GGA-PBEsol predicts that beta-Mg2P2O7 in C2/m (+1.6% biaxial strain in the (001) plane, other dimensions held) has an effective mass of electrons of 0.45 m_e.
GGA-PBE gives beta-Sn3N4 in P63/m (+2% uniaxial strain along [0001]) a volume of 17.6 Å³ per atom.
r²SCANh predicts that Sr3CaSe4 in #65 (-2.4% biaxial strain parallel to (001)) has a computed E_g (direct) of 3.039 eV.
EAM (force field) gives Fe2CoNi in #123 a volume of 11.4 Å³ per atom.
As measured, GaN (F-43m) has a Knoop hardness of 1830 kgf/mm² (zincblende). As measured, GaN (P63mc) has a longitudinal speed of sound of 7.8 km/s (from the single-crystal elastic constants), a transverse speed of sound of 4.44 km/s (from the single-crystal elastic constants) and a Debye temperature of 600 K (298 K). As measured, GaN (wurtzite, P63mc) has a Poisson's ratio of 0.23. PBE+D3(BJ) predicts that zincblende GaN in #216 has a Poisson's ratio from the Hill-averaged bulk and shear moduli of 0.256, a Vickers hardness predicted by an empirical model of 15.70 GPa, a longitudinal acoustic velocity (polycrystalline average) of 7.255 km/s, a transverse acoustic velocity v_T in polycrystalline form of 4.152 km/s and an elastic Debye temperature θ_D of 608.0 K.
MEAM (force field) predicts that osbornite (TiN) (+1% [001] uniaxial strain) (remark: without LO-TO splitting) has a highest Γ-point phonon frequency of 470 cm⁻¹.
PBE+D3(BJ) predicts that AlB3N4 in #187 (remark: doubtful) has a formation enthalpy of -0.60 eV per atom.
PET-MAD-S 1.6 (machine-learned potential) gives Cs2HfWCl6 in #164 a Voigt–Reuss–Hill shear modulus of 14.27 GPa, a VRH Young's modulus of 35.81 GPa, a C11 of 28.86 GPa, a C12 of 12.40 GPa, a C13 of 19.42 GPa and a C33 of 92.89 GPa.